rev-vdW-DF2 gives CTe<sub>3</sub>O (Cm) an E<sub>f</sub> of 0.4 eV per atom.
MACE-MPA-0 (machine-learned potential) gives zinc telluride (ZnTe) (P6<sub>4</sub>22) (+2.25% biaxial strain in the (0001) plane) a strain-induced change in total energy of 5.376 meV per atom and a ⟨σ<sub>∥</sub>⟩ (tension positive) of 1.423 GPa.
PBEsol gives thorium indium hydride (Th<sub>2</sub>InH<sub>4</sub>) (I4/mcm) a volume of 14 A^3/atom.
PBE+U predicts that indium chromium manganese oxide (In<sub>2</sub>CrMnO<sub>6</sub>) (P2<sub>1</sub>/c) has a volume of 11 A^3/atom.
PW91 gives RbTlPtI6 (F-43m) a volume of 41 A^3/atom.
PBEsol+D3(BJ) gives rock-salt caesium bromide (-4.5% biaxial strain in the (001) plane, other dimensions held) a calculated minimum vertical band gap of 4.839 eV. When unstrained CsBr (Pm-3m) is measured, the band gap is 7.3 eV.
PBEsol gives In<sub>2</sub>ScGa<sub>2</sub>AlN<sub>6</sub> (Cm) (+1% uniaxial strain along [001]) a m<sub>h</sub>* (harmonic average over directions) of 1.147 m_0, a strain-induced change in total energy of 0.713 meV per atom and a uniaxial stress (tension positive) of 1.821 GPa.
SevenNet-0 (machine-learned potential) gives GeSnO<sub>3</sub> (Amm2) an E<sub>f</sub> of -1.3 eV per atom.